Calculated properties

formula, symmetry, system, method, remark, result, lab value
P, Pa-3, at 3 GPa, LDA, doubtful, density of states within about 0.4 eV of the Fermi energy 0.346 states/eV per atom, -
Zn3Cd2Te5, "I-4m2, no. 119", -, Stillinger-Weber (force field), -, shear modulus (VRH average) 20.06 GPa; polycrystalline Young's modulus (Hill) 52.88 GPa; elastic stiffness c11 83.02 GPa; elastic stiffness c12 29.13 GPa; elastic stiffness c13 36.25 GPa; elastic stiffness c33 67.70 GPa, -
Co4STe3, "P4mm, no. 99", -, TPSS, -, density of states within about 0.2 eV of the Fermi energy 1.055 states/eV per atom, -
Mo3Se4Te2, Cm, at 4.5 GPa, rev-vdW-DF2, -, mean atomic volume 20.6 Å³/atom, -
HgMgS2, "P3m1, no. 156", -, AM05, -, mean atomic volume 24.2 Å³/atom, -
Mo2STe3, "P-3m1, no. 164", P3m1 order with 14% unlike pairs, rev-vdW-DF2, -, formation energy from the elements -0.39 eV per atom, -
NbLa3O7, "Cmcm, no. 63", +1.6% uniaxial strain along [010], PBEsol, -, mean atomic volume 14.7 Å³/atom, unstrained NbLa3O7 (Cmcm): volume = 15.01 Å³/atom (diffraction)
AgLiNi4Zr4, "P4/mbm, no. 127", -, PBEsol, -, mean atomic volume 16.1 Å³/atom, -
Na2SiMoN4, "I-4, no. 82", "+4.5% biaxial strain in the (001) plane, other dimensions held", r2SCAN, -, calculated minimum direct band gap 2.751 eV, -
CuCdHgGaTe4, I-4, -, evGW0@r2SCAN, -, calculated band-gap energy 0.84 eV, -
Al3Co2, "P-3m1, no. 164", -, PBEsol, -, mean atomic volume 13.3 Å³/atom, -
Al2PSb, "I-42d, no. 122", "-2.4% uniaxial strain along [100], other dimensions held", PET-OMat-S (machine-learned potential), -, strain energy 4.437 meV per atom; σ_uniaxial (tensile > 0) -2.378 GPa, -
As4N6O, "Pnnm, no. 58", on the lattice of P4N6O, B1WC, -, calculated band-gap energy 3.58 eV, -
caesium bismuth telluride, "C2/m, no. 12", +1% biaxial strain in the (100) plane, PBEsol, -, CBM effective mass 0.16 mₑ, -
AlIrTcTa, "P-43m, no. 215", -, LDA, -, density of states within about 0.4 eV of the Fermi energy 0.263 states/eV per atom, -
Pb2TiLiO6, "I4/m, no. 87", -, PBEsol, -, 589 nm reflectivity 28.49 %; refractive index n (λ = 589 nm) 1.710; extinction coefficient at 589 nm 1.490; refractive index n (λ = 193 nm) 2.060; extinction coefficient at 193 nm 1.108, -
Ag3Ni2, "I4/mmm, no. 139", -, r2SCAN, -, formation energy from the elements 0.15 eV per atom, -
Ga3InLa4O12, "P-1, no. 2", -, PET-OMat-S (machine-learned potential), -, wavenumber of the lowest-lying optical phonon at the Brillouin zone centre (negative if imaginary) 81.19 cm^-1, -
sodium metaniobate, "Pm-3m, no. 221", -, HSE06, doubtful, harmonic average of the effective mass of holes over crystal directions 1.500 mₑ, -
Ca2SrTe3, "C2/c, no. 15", -, HSE06, -, formation energy from the elements -1.87 eV per atom, -
Mg2HfTiN4, P-1, P-1 order, PET-OMAD-S (machine-learned potential), -, bulk modulus K 196 GPa, -
OsRbCsO4, "I-4, no. 82", I-4 order with 78% unlike pairs, HSE06, -, formation energy from the elements -1.28 eV per atom, -
PdUSb2, "P4/nmm, no. 129", +1% biaxial strain in the (001) plane, PBEsol, -, mean atomic volume 22.0 Å³/atom, -
HfAuF6, R-3, -, SevenNet-0 (machine-learned potential), -, formation energy from the elements -2.61 eV per atom, -